First-principles data

Compound	Symmetry	Method	Volume [Å³ per atom]	measured
Tl2HgSnS4	I-42m	HSE06 hybrid DFT	26.8	-
CaAcSb	I4/mmm	DFT (PBEsol)	33.1	-
SrNi2As2	#139	DFT (PBEsol)	17.1	-
SnO	#198	optB86b-vdW	18.0	SnO (P4/nmm): volume = 17.46 Å³/atom (diffraction)